{"compound": "In2Ga2AsSb3", "space_group": "P4mm", "method": "PET-OMAD-S (machine-learned potential)", "volume per atom [Å3/atom]": 24.4}
{"compound": "In3As2Sb", "space_group": "Immm", "system": "+1% biaxial strain in the (001) plane", "method": "DFT-PBEsol", "volume per atom [Å3/atom]": 24.5}
{"compound": "SrCoHgGa2", "space_group": "P4/mmm", "method": "DFT-PBEsol", "volume per atom [Å3/atom]": 20.9}
{"compound": "NbIr", "space_group": "P4/mmm", "system": "-2% uniaxial strain along [001]", "observed": "unstrained NbIr (P4/mmm): volume = 15.65 Å³/atom (diffraction)", "method": "DFT-PBEsol", "volume per atom [Å3/atom]": 15.4}
{"compound": "Y3As2Bi", "space_group": "P-3m1", "system": "P3m1 order with 33% unlike pairs", "method": "MACE-MPA-0 (machine-learned potential)", "volume per atom [Å3/atom]": 26.9}
{"compound": "Cr5Te6Se2", "space_group": "C2/m", "method": "MACE-MPA-0 (machine-learned potential)", "volume per atom [Å3/atom]": 25.1}
{"compound": "La4ZnCd2HgSi4", "space_group": "C2", "method": "DFT-r2SCAN", "volume per atom [Å3/atom]": 24.4}
{"compound": "BaSr2MgTe4", "space_group": "P2/m", "method": "DFT-PBEsol", "volume per atom [Å3/atom]": 35.3}
{"compound": "Fe3CoPtNi7", "space_group": "Pmmm", "method": "DFT-PBEsol", "volume per atom [Å3/atom]": 11.1}
{"compound": "Rb2PbCd2Se4", "space_group": "C2/m", "system": "at 2 GPa", "method": "MACE-MPA-0 (machine-learned potential)", "volume per atom [Å3/atom]": 30.3}
{"compound": "In2AlAsSb2", "space_group": "F222", "method": "DFT-r2SCAN", "volume per atom [Å3/atom]": 24.6}
{"compound": "Pd3InSn2", "space_group": "P-6m2", "system": "at 1 GPa", "method": "SOGGA11", "volume per atom [Å3/atom]": 20.8}
{"compound": "LaInHgS3", "space_group": "Cmcm", "method": "DFT-PBEsol", "volume per atom [Å3/atom]": 27.0}
{"compound": "Zr3Ti3Ir2", "space_group": "R32", "method": "MACE-MPA-0 (machine-learned potential)", "volume per atom [Å3/atom]": 18.1}
{"compound": "RhPd4Zn5", "space_group": "P4/mmm", "system": "+3% uniaxial strain along [001]", "method": "vdW-DF2", "volume per atom [Å3/atom]": 15.8}
{"compound": "CdI2-type NiO2", "system": "started as P-3m1", "method": "r2SCAN+rVV10", "volume per atom [Å3/atom]": 9.6}
{"compound": "CaCuAl4Ge2", "space_group": "R-3m", "method": "DFT-PBEsol", "volume per atom [Å3/atom]": 19.0}
{"compound": "In3Al3As4P2", "space_group": "Cm", "system": "at 0.5 GPa", "method": "DFT-r2SCAN", "volume per atom [Å3/atom]": 24.4}
{"compound": "ZnAl2GeO6", "space_group": "P-3m1", "method": "MACE-MPA-0+D3(BJ) (machine-learned potential)", "volume per atom [Å3/atom]": 10.4}
{"compound": "Ni4N3", "space_group": "I4/mmm", "method": "SevenNet-l3i5 (machine-learned potential)", "volume per atom [Å3/atom]": 9.0}
{"compound": "Cu2Bi2ZrO4SeS", "space_group": "Cmcm", "method": "MACE-MPA-0 (machine-learned potential)", "volume per atom [Å3/atom]": 15.1}
{"compound": "CuSn2Sb3", "space_group": "Cm", "system": "-0.5% biaxial strain in the (001) plane", "method": "DFT-r2SCAN", "volume per atom [Å3/atom]": 31.4}
{"compound": "Sc4IrCu3", "space_group": "P4/mmm", "method": "r2SCAN+rVV10", "volume per atom [Å3/atom]": 16.7}
{"compound": "NaLiRaSnS4", "space_group": "I-4", "method": "DFT-r2SCAN", "volume per atom [Å3/atom]": 26.0}
{"compound": "PbSnO3", "space_group": "R-3", "system": "+1.5% uniaxial strain along [1-100]", "observed": "unstrained PbSnO3 (Fd-3m): volume = 15.39 Å³/atom (diffraction)", "method": "DFT-r2SCAN", "volume per atom [Å3/atom]": 17.1}
{"compound": "wurtzite-derived BeSiN2", "observed": "volume = 8.36 Å³/atom (diffraction)", "method": "PET-MAD-S 1.6 (machine-learned potential)", "volume per atom [Å3/atom]": 8.3}
{"compound": "Ti3Fe", "space_group": "P63/mmc", "method": "DFT-HSE06", "volume per atom [Å3/atom]": 15.1}
{"compound": "C16H11N3", "space_group": "P-1", "system": "at 2 GPa", "observed": "C16H11N3 (P-1) at ambient pressure: volume = 9.89 Å³/atom (293 K, diffraction)", "method": "rVV10", "volume per atom [Å3/atom]": 8.6}
{"compound": "Hf3SiC", "space_group": "Cmcm", "system": "-0.8% biaxial strain in the (001) plane", "method": "PET-OMAD-S (machine-learned potential)", "volume per atom [Å3/atom]": 15.9}
{"compound": "ordered In0.75Ga0.25S", "space_group": "Cm", "system": "-2% biaxial strain in the (100) plane", "method": "PET-OMat-S+D3(BJ) (machine-learned potential)", "volume per atom [Å3/atom]": 24.4}
{"compound": "Cd3PbTe4", "space_group": "P-43m", "method": "PBEsol+D3(BJ)", "volume per atom [Å3/atom]": 36.0}
{"compound": "Hf2Zr2N3", "space_group": "R3m", "system": "+0.8% uniaxial strain along [0001]", "method": "DFT-PBEsol", "volume per atom [Å3/atom]": 13.3}